{"formula": "gallium antimonide (GaSb)", "case": "-2% isotropic strain within the (001) plane", "xc": "PBEsol", "bulk modulus B [GPa]": 58, "lab value": "unstrained GaSb (F-43m): bulk modulus 56.2 GPa (300 K, from elastic constants)"}
{"formula": "CsKH2F4", "sg": "I422", "xc": "LDA", "electron band mass [m0]": 0.51}
{"formula": "gallium arsenide (GaAs)", "case": "under 6 GPa pressure", "xc": "r2SCAN+rVV10", "cell volume per atom [Å³ per atom]": 21.1, "lab value": "GaAs (F-43m) at ambient pressure: volume 22.59 Å³/atom (diffraction)"}
{"formula": "β-cobalt aluminide", "xc": "PET-OMat-S (machine-learned potential)", "cell volume per atom [Å³ per atom]": 11.6}
{"formula": "CuAl2", "sg": "P-3m1", "case": "on the lattice of NiAl2", "xc": "PBE", "density of states N(E) averaged over approximately EF ± 0.2 eV [states/eV per atom]": 0.229}
{"formula": "hexagonal diamond silicon", "sg": "P6_3/mmc", "xc": "spline MEAM (force field)", "cell volume per atom [Å³ per atom]": 20.1, "lab value": "Si (Fd-3m): volume 20.02 Å³/atom (298 K, diffraction)"}
{"formula": "Au2AgSn", "sg": "P-6m2", "xc": "AM05", "density of states N(E) averaged over approximately EF ± 0.2 eV [states/eV per atom]": 0.492, "average electron speed at the Fermi level [10⁵ m/s]": 7.718}
{"formula": "TaVW2", "sg": "P4/mmm", "xc": "MACE-MPA-0 (machine-learned potential)", "formation enthalpy [eV/atom]": -0.04}
{"formula": "LaNiBN", "sg": "P4/nmm", "xc": "PBE", "formation enthalpy [eV/atom]": -0.96}
{"formula": "NiB", "sg": "Cmcm", "case": "+1% biaxial strain in the (001) plane", "xc": "PET-MAD-S 1.6 (machine-learned potential)", "minimum optical phonon frequency ω_min at the Γ point (imaginary modes negative) [cm⁻¹]": 181.6}
{"formula": "CdHgS2", "sg": "Cm", "xc": "HSE06@PBE", "theoretical band gap Eg [eV]": 1.23}
{"formula": "TiCu2Al", "sg": "P2/m", "case": "using the NiCu2Al cell parameters", "xc": "SCAN", "remark": "doubtful", "average electron speed at the Fermi level [10⁵ m/s]": 3.053}